We ran DFT-HSE06 on ScTaO4 [Cmmm] and found that its computed band gap is 4.12 eV.

We ran DFT-HSE06 on HgZn4S3Se2(100) [Imm2] (d_slab = 7.9 Å) and found that its computed band gap is 2.43 eV.

We ran r2SCAN+SOC on a (100) slab of TaNb8 intermetallic [I4/mmm] (d_slab = 19.6 Å) and found that its computed band gap is 0.00 eV.

We ran DFT-r2SCAN on a (110) slab of NbMnIrAl intermetallic [F-43m] (d_slab = 6.4 Å) and found that its computed band gap is 0.00 eV.

We ran DFT-HSE06 on the (010) surface of La8AuZn2 [C2/m] (7.8 Å film) and found that its computed band gap is 0.00 eV.

We ran vdW-DF-cx on a sheet of PbBi2S4 [R-3m] (1 layer) and found that its computed band gap is 1.11 eV.

When the strontium copper oxide Sr2Cu2O3 [C2/m] is calculated with DFT-HSE06, the computed band gap is 3.50 eV.

When the cesium lithium iodide CsLiI2 [P4/nmm] is calculated with evGW0@PBEsol, the computed band gap is 5.32 eV.

We ran GW (G₀W₀@PBE) on a two-dimensional crystal of InAlS2Se [Cmc21] (thickness of 2 layers) and found that its computed band gap is 3.16 eV.

We ran DFT-HSE06 on the (110) surface of Li2Ta3N5 [C2/m] (7.7 Å film) and found that its computed band gap is 0.39 eV.

Experimentally, bulk AlN (wurtzite, P63mc) has a band gap of 6.1 eV (0 K). When a (110) slab of aluminum nitride (AlN) [P42/mnm] (d_slab = 13.1 Å) is calculated with HSE12s, the computed band gap is 3.70 eV.

When CdGaSbSe(11-20) [R3m] (d_slab = 10.8 Å) is calculated with HISS+SOC, the computed band gap is 1.85 eV.

Measurements on Ti2InN (Cr2AlC type, P63/mmc) find a band gap of 0 eV (a metal, no gap). When the titanium indium nitride Ti2InN [R-3m] is calculated with DFT (LDA), the computed band gap is 0.00 eV.

When a (110) slab of FePdNi4 intermetallic [C2/m] (d_slab = 12.8 Å) is calculated with DFT (LDA), the computed band gap is 0.00 eV.

In experiments on bulk PbSe0.5Te0.5 (alloy, Fm-3m), the band gap is 0.3 eV (300 K, optical gap). When Pb2SeTe(010) [C2/m] (d_slab = 11.1 Å) is calculated with DFT-HSE06, the computed band gap is 0.65 eV.

When the (110) surface of WAl [Fd-3m] (8.8 Å film) is calculated with mBEEF, the computed band gap is 0.00 eV.

When a (100) slab of calcium cobalt phosphide CaCo2P2 (about 8 Å thick, orientation given in the ordered crystal's axes, with barium in place of the outermost calcium) is calculated with DFT-r2SCAN, the computed band gap is 0.00 eV.

When CaPtCuGa2 intermetallic [I-4m2] is calculated with BEEF-vdW, the computed band gap is 0.00 eV.

We ran DFT-HSE06 on a (110) slab of RhCo2Ni2Al5 intermetallic [P4/mmm] (d_slab = 6.1 Å) and found that its computed band gap is 0.00 eV.

We ran HISS on the (110) surface of SrCO3 [Ama2] (10.7 Å film) and found that its computed band gap is 6.65 eV.

We ran TM on a (010) slab of calcium peroxide (CaO2) [C2/c] (d_slab = 5.3 Å) (remark: doubtful: the result may have an error that comes from the set-up or the analysis) and found that its computed band gap is 1.08 eV.

When the (100) surface of La3AuAg3 [Imm2] (5.6 Å film) is calculated with DFT-PBEsol, the computed band gap is 0.00 eV.

We ran DFT-HSE06 on TaIr2Ga [I4/mmm] and found that its computed band gap is 0.00 eV.

We ran DFT-HSE06 on Mg2Au3Ag3 intermetallic [Immm] and found that its computed band gap is 0.00 eV.

We ran HSEsol on MgSc2Zn intermetallic [P4mm] and found that its computed band gap is 0.00 eV.

When a (11-20) film of LaZrPd2Sb2 (about 9 Å thick (on the ordered crystal's own axes), with Gd for the outermost La) is calculated with DFT-PBEsol, the computed band gap is 0.00 eV.

We ran DFT (LDA) on HgB2SnO6 [R-3] and found that its computed band gap is 2.08 eV.

We ran DFT-r2SCAN on RuPdGeSi(010) [Pmn21] (d_slab = 11.3 Å) and found that its computed band gap is 0.00 eV.

When TlInF3 [I4/mmm] is calculated with DFT-HSE06, the computed band gap is 3.57 eV.

We ran DFT-HSE06 on VH4O2I2 [C2/m] and found that its computed band gap is 3.48 eV.

When a (100) slab of cesium gadolinium telluride CsGdTe4 [P4/nbm] (d_slab = 10.2 Å) is calculated with DFT-HSE06, the computed band gap is 1.45 eV.

When a (101) slab of Pt2AgGa2 intermetallic [P4/mbm] (d_slab = 10.5 Å) is calculated with HISS, the computed band gap is 0.00 eV.